Computed values

elemental silicon-II (-2.4% axial strain in the [110] direction) was studied in PBE, where its mean atomic volume equals 15 A^3/atom. Experiment gives unstrained Si (Fd-3m) a volume of 20.02 Å³/atom (300 K, diffraction).

Within PBE, ScPb2PS6 (Fm-3m) is found to have a DOS within ~0.2 eV of E_F of 0.451 states/eV per atom.

Pb3Ti2SnO9 (Pm, monoclinic) was studied in r2SCAN, where its formation energy equals -2.3 eV per atom.

Mg6S2Se3Te (P3m1, trigonal) was studied in r2SCAN, where its CBM effective mass equals 0.24 m_0.

barium indium tantalate (P4/mmm, tetragonal) was studied in PBEsol, where its incompressibility equals 151 GPa.

AuCu7In4 (P-3m1, trigonal) was studied in AM05, where its mean atomic volume equals 15 A^3/atom.

Within r2SCAN, Cs2WCl6 (Fm-3m) (on the lattice of Rb2WCl6) is found to have a DOS within ~0.2 eV of E_F of 1.278 states/eV per atom, a Voigt–Reuss–Hill shear modulus of 10.07 GPa, an E_VRH of 26.37 GPa, an elastic stiffness c11 of 31.95 GPa, an elastic stiffness c12 of 18.68 GPa and an elastic stiffness c44 of 13.31 GPa.

Within PBE, double perovskite strontium copper tungstate (-3% axial strain in the [100] direction) is found to have a mean atomic volume of 13 A^3/atom. Experiment gives unstrained Sr2CuWO6 (I4/m) a volume of 12.32 Å³/atom (diffraction).